Computed values

## AlCuHg₂Se₄ [I4̄]
B3PW91 results
volume: 26 Å³/atom

## CuMoNi₃Ru₃ [Pmm2]
r2SCAN meta-GGA results
mean distance from Cu to its 12 nearest neighbours: 2.601 Å

## SnGe14Si [P3m1]
GGA-PBEsol results
elastic constant C33: 141.2 GPa
elastic constant C44: 37.47 GPa
Poisson's ratio (Hill average): 0.231
Vickers hardness (empirical estimate): 6.446 GPa

## CdHg₂MgTe₄ [I4̄2m], gallium-for-mercury substitution, substituted fraction x = 1/8
HSE06 hybrid DFT results
calculated widest gap near the Fermi level: 0.927 eV
calculated gap between filled and empty levels: 0.000 eV

## (010) AlC₄Nb₂Ti surface [C2/m], slab thickness = 6.2 Å
r2SCAN+SOC results
surface energy: 3.2 J/m2

## Cs2Rb2Na4Se3S [I4mm]
r2SCAN meta-GGA results
formation energy: -1.3 eV/atom

## (100) Mg₂N₃Ta surface [Cmc2₁], slab thickness = 10.1 Å
HSE06 hybrid DFT results
surface energy: 1.2 J/m2

## SrPt2Zn4 [P42/mnm]
GGA-PBEsol results
density of states within about 0.4 eV of the Fermi level: 0.289 states/eV per atom

## CdO [I4/m]
r2SCAN meta-GGA results
volume: 19 Å³/atom
experiment: CdO (Fm-3m): volume 12.94 Å³/atom (diffraction)

## (100) AlInZr₂ surface [I4̄m2], slab thickness = 8.3 Å
r2SCAN meta-GGA results
work function: 3.8 eV

## AgLa₅Sn₂ [I4/mmm]
mBEEF results
density of states within about 0.4 eV of the Fermi level: 1.043 states/eV per atom

## (112̄0) KP₂RbZn₂ surface [P3̄m1], slab thickness = 8.1 Å
HSE12 results
ionization energy: 4.2 eV